With r2SCAN, we obtain for HfPdNiAl (F4̄3m, no. 216) a bulk modulus of 171 GPa.
Calculations on CdTiSO₆ (P3̄1c, no. 163) with PET-MAD-S 1.6 (machine-learned potential) yield a bulk modulus of 152 GPa.
Calculations on Ta₂AsP (Imm2, no. 44) (Imm2 ordering, 33% unlike pairs) with LDA (remark: doubtful: it includes the strain energy of another functional's geometry) yield a formation energy of -0.79 eV/atom.
With PBEsol, we obtain for AuC₂N₃ (Cmcm, no. 63) a volume of 14.3 Å³/atom.
Calculations on Hf4CN2 (P1) (P1 order with 25% unlike pairs) with HSE06 (remark: doubtful: it includes the strain energy of another functional's geometry) yield a formation energy of -1.33 eV/atom.
With HSE06, we obtain for ScAgCr₂O₈ (I4̄m2, no. 119) (under an applied pressure of 12 GPa) a calculated band gap of 1.44 eV.
Calculations on KAgO₂ (Pmmm, no. 47) with HSE06 yield a calculated band gap of 2.34 eV.
With MACE-MPA-0 (machine-learned potential), we obtain for PtNi₂Ga (I4̄m2, no. 119) a formation energy of -0.37 eV/atom.
With PET-OMat-S (machine-learned potential), we obtain for Al₄GaNP₄ (Imm2, no. 44) (uniaxial strain ∥ [001]: -2%) a volume of 18.5 Å³/atom.
Calculations on elemental nitrogen (N) (Immm, no. 71) with r2SCANh yield a calculated smallest direct gap of 9.210 eV and a median energy of the optical transitions of 13.22 eV. When N2 (Pa-3) is measured, the optical gap is 8.5 eV (film, 6 K, VUV absorption).
With HSE06, we obtain for Cd₂SnSiP₄ (I4̄, no. 82) a calculated band gap of 2.02 eV.
Calculations on cubic potassium manganese trichloride with HISS yield a hole mass (harmonic mean over directions) of 1.077 m_e and a largest spin moment on one atom of 4.611 μB. Measurements on KMnCl3 (β, Pnma) find an ordered moment of 3.78 μB (for Mn, spiral magnetic structure).
Calculations on MgZr₂Pt₄Zn (R3m, no. 160) (R3m ordering, 25% unlike pairs) with r2SCAN+SOC (remark: doubtful: it includes the strain energy of another functional's geometry) yield a formation energy of -0.87 eV/atom.
With HISS, we obtain for ScRhSnAl₄ (P4/mmm, no. 123) (biaxially strained by +0.5% in the (100) plane) a calculated band gap of 0.00 eV.
With PBEsol, we obtain for FeCuSi (P63/mmc) (remark: not the ground state; without LO-TO splitting) a highest zone-center phonon of 386 cm-1.
With r2SCAN, we obtain for Sn₂Ge₂SeTe₃ (Cmmm, no. 65) a calculated band gap of 0.00 eV.
With r2SCAN, we obtain for Mg₃Pb₄S₃Se₄ (R3m, no. 160) (+3.38% [112̄0]/[0001] shear strain) an energy relative to the unstrained cell of 3.555 meV/atom and a shear stress of 1.373 GPa.
Calculations on Ag₇Ni₂ (I4/mmm, no. 139) (initial space group: Immm) with PET-OMat-S (machine-learned potential) yield a formation energy of 0.07 eV/atom.
Calculations on BaSr2Co3O6 (C2) with r2SCAN yield a magnetic moment of 0.75 μB/atom.
With MS-B86bl, we obtain for TiIrCo₄ (F4̄3m, no. 216) (uniaxial strain ∥ [001]: -1.2%) (remark: doubtful) a density of states within about 0.2 eV of the Fermi level of 0.918 states/eV per atom, a spin polarisation near the Fermi level of -49.39 % and a largest spin moment on one atom of 1.646 μB.
Calculations on PbZn₃Se₃Te (Imm2, no. 44) with r2SCAN yield a formation energy of -0.59 eV/atom.
With r2SCAN, we obtain for vanadium(IV) oxide(R) (uniaxial strain ∥ [110]: +1.5%) a volume of 9.9 Å³/atom. In the lab, unstrained VO2 (P42/mnm) shows a volume of 9.77 Å³/atom (diffraction).
Calculations on brookite TiO2 (Pbca) (+3.38% shear strain between [001] and [010]) with HSE06 yield a calculated smallest direct gap of 3.840 eV. In the lab, unstrained TiO2 (brookite, Pbca) shows a band gap of 3.1 eV.
With r2SCAN, we obtain for Mg₃MnO₄ (Pmmm, no. 47) (biaxially strained by +0.8% in the (010) plane) a magnetic moment of 0.00 μB/atom.